Calculated properties

Crystal	Symmetry	Functional	Remark	Result	lab value
AsI6InLi2	R-3	MACE-MPA-0 (machine-learned potential)	-	formation energy per atom -0.80 eV per atom	-
BaBiCuTe3	Cmcm	vdW-DF3-opt1	-	mean atomic volume 31.0 Å^3/atom	-
C40 TiSi2	P6222	HSEsol	-	mean atomic volume 13.6 Å^3/atom	TiSi2 (Fddd): volume = 14.14 Å³/atom (diffraction)
HfTe4Ti	P2/c	r2SCAN+rVV10	doubtful: it includes the strain energy of another functional's geometry	formation energy per atom -0.89 eV per atom	-